Computed values

## Ga5SeS4 (Immm)
PET-OMAD-S (machine-learned potential) results
lowest optical phonon at the zone centre (negative if imaginary): 60.13 cm⁻¹

## AuPTe (Cm), [010] axis strained uniaxially by +2.4%
LDA results
calculated band gap: 0.00 eV

## WSBr4 (P-1)
mTASK results
calculated smallest direct gap: 2.108 eV

## AuNi2Ti2 (P4/mbm)
SevenNet-l3i5 (machine-learned potential) results
lowest optical phonon at the zone centre (negative if imaginary): 43.57 cm⁻¹

## CaTlSbCl6 (P312)
PBEsol results
calculated band gap: 2.95 eV

## AlPdLa (C2/m)
PBEsol results
calculated band gap: 0.00 eV

## NiRb2Cl5 (I4mm)
HISS results
mean electron effective mass: 2.13 electron masses

## NiMo3W2 (Cm)
MACE-MPA-0 (machine-learned potential) results
volume: 15.2 Å³ per atom

## Pu2SOF2 (I222)
PBEsol results
remark: doubtful
density of states within about 0.4 eV of the Fermi level: 1.711 states/eV per atom
spin polarisation near the Fermi level: 99.95 %

## RhNb (Pmma)
PBEsol results
elastic Debye temperature: 372.9 K

## MnCa2O4 (I4/mmm)
r2SCAN+rVV10 results
remark: not the ground state
largest spin moment on one atom: 2.691 μB
lab value: ordered moment = 2 μB (tetragonal, for Mn, 4.2 K)

## Nb6C5N (P-31m), biaxially strained by -1% in the (0001) plane
PET-OMAD-S (machine-learned potential) results
energy relative to the unstrained cell: 4.130 meV/atom
mean in-plane stress, positive in tension: -6.181 GPa

## Nb3C2N (Immm)
PET-OMAD-S (machine-learned potential) results
bulk modulus: 285 GPa

## FeCaOTe (P21/m), +2% (001) biaxial strain, out-of-plane dimension fixed
B3PW91 results
largest spin moment on one atom: 3.500 μB

## NiCoFe (P3m1), lattice fixed to that of RuCoNi
HSE06 results
remark: doubtful: the cell isn't fully relaxed
net magnetic moment: 1.91 μB per atom
lab value: unstrained Fe0.333Co0.333Ni0.333 (alloy, Fm-3m): saturation moment per atom = 1.702 μB (5 K, SQUID magnetometry)

## CsH (Fm-3m), lattice fixed to that of RbH
HSE06@PBE results
calculated smallest direct gap: 2.906 eV

## BiCa4S2Cl (I4/mmm)
PET-OMAD-S (machine-learned potential) results
shear modulus (Hill average): 28.21 GPa
Young's modulus (Hill average): 70.53 GPa
elastic constant C11: 107.0 GPa
elastic constant C12: 20.13 GPa
elastic constant C13: 18.52 GPa
elastic constant C33: 95.55 GPa

## Zn2Si2AsP2Sb (P1)
PET-MAD-S 1.6 (machine-learned potential) results
lowest optical phonon at the zone centre (negative if imaginary): 81.51 cm⁻¹

## GaAlV6 (Amm2)
PBEsol results
density of states within about 0.2 eV of the Fermi level: 0.763 states/eV per atom

## L12 Pd3V, +1% (001) biaxial strain, out-of-plane dimension fixed
PBEsol results
density of states within about 0.2 eV of the Fermi level: 1.197 states/eV per atom
spin polarisation near the Fermi level: 88.22 %
largest spin moment on one atom: 1.291 μB
energy relative to the unstrained cell: 3.689 meV/atom
mean in-plane stress, positive in tension: 4.433 GPa

## SAsF3 (Pnma)
r2SCAN+D3(BJ) results
volume: 20.2 Å³ per atom

## ZnCN2 (P63/mmc)
PET-OMat-S (machine-learned potential) results
elastic constant C44: 13.50 GPa
Poisson's ratio (Hill average): 0.355
longitudinal speed of sound in a polycrystal: 5.992 km/s
transverse speed of sound in a polycrystal: 2.837 km/s
elastic Debye temperature: 427.0 K

## Fe2Co5Ni5 (C2/m), +1% biaxial strain in the (010) plane, other dimensions held
HSE06 results
calculated band gap: 0.00 eV

## Hf3V2O10 (R-3m)
PET-OMat-S (machine-learned potential) results
remark: without LO-TO splitting
highest zone-center phonon frequency: 622 cm⁻¹

## FeScC2 (P4/nmm)
r²SCAN results
net magnetic moment: 0.46 μB per atom

## YLaO3 (R-3), at a pressure of 6 GPa
HSE06 results
volume: 15.2 Å³ per atom

## GdScSi (I4/mmm), +3% biaxial strain in the (001) plane
PBEsol results
strain normal to the (001) plane: -1.389 %

## AlMn2W (P4/mmm)
rSCAN results
remark: doubtful
formation energy: -0.06 eV per atom

## Co2VSi3 (R3m)
r²SCAN results
lattice constant a: 3.743 Å
lattice constant c: 19.07 Å
density: 5.449 g/cm³
mean distance to the nearest neighbour: 2.307 Å
shortest distance from Si to its first shell of neighbours: 2.307 Å
longest distance from Si to its first shell of neighbours: 2.735 Å

## NaCl (R3m), on the lattice of AgCl
HLE17 results
remark: doubtful
hole mass (harmonic mean over directions): 2.853 m_e

## VMgF5 (C2/c)
r²SCAN results
volume: 11.8 Å³ per atom

## Zn5Hg3S7Se (P3m1)
LDA results
mean electron effective mass: 0.08 electron masses